Crystal; Space group; Case; experiment; Functional; Remark; Result
Cu₂MnGaSe₄; I4̄; uniaxially strained by -0.5% along [001]; -; MACE-MPA-0 (machine-learned potential); -; "strain-induced change in total energy 0.053 meV atom⁻¹; uniaxial stress σ (positive in tension) -0.150 GPa"
HgZnSTe; R3m; -; -; Stillinger-Weber (force field); -; elastic stiffness coefficient c44 17.85 GPa
LaHfNO₂; Pmma; -; LaHfNO2 (Pnma): band gap 3.35 eV; HSE06@PBE; -; calculated band-gap energy 2.5 eV
P2O2Se; I4/mmm; -; -; MACE-MPA-0 (machine-learned potential); -; atomic volume 14 A^3/atom
Na₆Cl₅Br; Cmmm; -; -; r2SCAN; -; electron effective mass m* 0.40 m₀
CoNi₂Si₆; P3̄m1; uniaxially strained by +2.4% along [0001], zero transverse strain; -; PBEsol; doubtful; strain-induced change in total energy 6.924 meV atom⁻¹
BaSrZr₂O₆; Amm2; -; -; PBEsol; -; "density 5.859 g/cm^3; mean distance to the closest neighbouring atom 2.202 Å; cell length a 4.176 Å; lattice parameter b 8.230 Å; c-axis lattice parameter 8.303 Å; mean Zr-site bond distance (CN = 6) 2.092 Å"
PbSnTe₂; Pmm2; -; -; LDA; -; calculated band-gap energy 0.0 eV
HfGeSi₂O₈; P222₁; -; -; r2SCAN; -; "density 5.833 g/cm^3; mean distance to the closest neighbouring atom 1.807 Å; cell length a 5.162 Å; lattice parameter b 9.308 Å; c-axis lattice parameter 5.158 Å"
Zr11VO24; Pmm2; +1% biaxial strain in the (001) plane; -; PBE; doubtful: the gap is so narrow that the bands may be inverted; electron effective mass m* 2.83 m₀
CuIn₂GeO₆; P6̄m2; (112̄0) in-plane biaxial strain of +3%, no out-of-plane cell relaxation; -; PBEsol+D3(BJ); doubtful; "average DOS within approximately ±0.2 eV of the Fermi level 0.127 states/eV per atom; spin polarisation in the vicinity of the Fermi level -3.86 %"
WTiO₄; Cmmm; -; -; r2SCAN; doubtful: it includes the strain energy of another functional's geometry; formation enthalpy -2.6 eV atom⁻¹
Zn₃InAlO₆; R3m; -; -; SevenNet-l3i5 (machine-learned potential); -; formation enthalpy -1.8 eV atom⁻¹
Ge₂SiC; Pmm2; uniaxially strained by +2% along [010]; -; PBE; -; "average DOS within approximately ±0.2 eV of the Fermi level 0.219 states/eV per atom; average band velocity magnitude at E_F 8.917 10⁵ m/s; strain-induced change in total energy 3.033 meV atom⁻¹; uniaxial stress σ (positive in tension) 2.865 GPa"
wurtzite InN; -; (112̄0) plane strained biaxially by -2.4%; -; GFN1-xTB (tight binding); -; lowest q = 0 optical phonon frequency ν_opt (minus sign if imaginary) 65.60 cm⁻¹
BiS₂; C2/m; (001) plane strained biaxially by -2%; -; PBE+D3(BJ); -; "maximum distance from S to its first-shell neighbors 2.797 Å; out-of-plane strain ε_⊥ for the (001) orientation 1.635 %"